formula; space group; case; theory; remark; result; observed
hexagonal LuRe₃B₂; No. 191; -; r2SCAN; -; magnetization M 0.00 μ_B/atom; -
hexagonal BaBeGe; No. 194; -; PBEsol; -; "pressure coefficient dν/dP of the highest optical mode at Γ 13.16 cm⁻¹ per GPa; mode Grüneisen parameter of the highest-frequency zone-center phonon 1.83; pressure coefficient of the highest-frequency Raman mode 14.51 cm⁻¹ per GPa; minimum Grüneisen parameter of zone-center modes above 50 cm⁻¹ 0.41; bulk modulus from hydrostatic compression 49 GPa; highest Γ-point phonon frequency without LO–TO splitting 351 1/cm"; -
theta-Al2O3; C2/m; -; r2SCAN, averaged at 300 K, over all directions; -; average hole effective mass 3.22 m0; -
monoclinic ordered Mg₀.₅Zn₀.₅Sb₂(110) surface; No. 14; -; r2SCAN+rVV10; -; surface energy σ 0.41 J/m^2; -
Cu2AuVSe4; P-3m1; -; r2SCAN; -; "modulus of rigidity 17 GPa; Young's modulus 47 GPa"; -
tetragonal ordered TaW₀.₅Mo₁.₅N; No. 99; spin-orbit: if heavy; the Boltzmann equation for a metal (on r2SCAN's electron-phonon coupling, with PBEsol's spin-orbit correction); -; "phonon contribution to the electrical resistivity at room temperature at the r2SCAN level, with any spin-orbit coupling (SOC) correction included 13.64 uOhm cm; ρ_el-ph (T = 300 K, lowest-resistivity direction) 9.67 uOhm cm; ratio of the resistivity along the least conductive direction to that along the most conductive 7.90; electron mean free path λ at room temperature (r2SCAN, with any SOC correction) 18.9 nm; electron transport relaxation time τ_tr at room temperature (Drude model, r2SCAN, incl. any SOC correction) 16.9 fs; ρ(300 K) for 8 nm × 8 nm wire (r2SCAN, SOC-corrected where applicable) 28.2 uOhm cm"; -
Cs4HgCdSn2; P-1; (-111) surface; r2SCAN+rVV10; perhaps lowered by a distortion; surface energy σ 0.26 J/m^2; -
hexagonal KBeSb(0001) surface; No. 194; -; r2SCAN; may be polar; surface energy σ 0.81 J/m^2; -
tetragonal GeSi₅; No. 119; -; r2SCAN+rVV10; -; B_0 95 GPa; -
orthorhombic ordered Ba₀.₇₅Sr₀.₂₅ZrO₃; No. 63; -; r2SCAN, of the electrons alone, at long wavelengths; -; "Δn 0.013; n 2.105"; -
Li3Sc4Ni4Zn3Sb7; Imm2; -; HSE06; -; theoretical VBM–CBM gap 0.21 eV; -
CsRbTi4V6O24; R-3; -; r2SCAN+U; -; formation energy -2.69 eV/atom; -
TlCrSnS4; Pm; -; r2SCAN+rVV10; -; formation energy -0.73 eV/atom; -
cubic Ru₂TiGe; No. 225; temperature: 300; Boltzmann equation in r2SCAN; without scattering by electrons; "average κ_L (r2SCAN, 300 K) 26.3 W m-1 K-1; minimum over directions of the lattice thermal conductivity κ_l at room temperature from r2SCAN Boltzmann transport 26.29 W m-1 K-1; ratio of largest to smallest principal lattice thermal conductivity at room temperature from the phonon Boltzmann equation at the r²SCAN level 1.00"; thermal conductivity = 11.2 W/(m K) (polycrystal, 300 K, less the electrons' part, PPMS thermal transport)
cubic TiMoRu₂(111) surface; No. 225; -; PBEsol; -; work function 4.00 eV; -
tetragonal ordered Ag₂Mg₀.₅Cd₀.₅GeTe₄; No. 81; temperature: 900, bands: hse06, carriers: holes, doping: 19; AMSET without the carriers' screening of phonons (r2SCAN's bands fitted to HSE06's, with spin-orbit coupling); -; "μ_h (AMSET, 900 K) 29 cm² V⁻¹ s⁻¹; hole drift mobility along the second-best axis at T = 900 K from AMSET 28 cm² V⁻¹ s⁻¹; Fröhlich scattering fraction for holes in the impurity-free crystal at 900 K 89 %; polar optical phonon scattering rate of holes in the pure crystal at 900 K 82.1 per ps; hole drift mobility μ computed using AMSET at a carrier density of 10¹⁹ cm⁻³ and 900 K 24 cm² V⁻¹ s⁻¹; AMSET-predicted p-type electrical conductivity at a carrier density of 10¹⁹ cm⁻³ and T = 900 K 39 S/cm"; -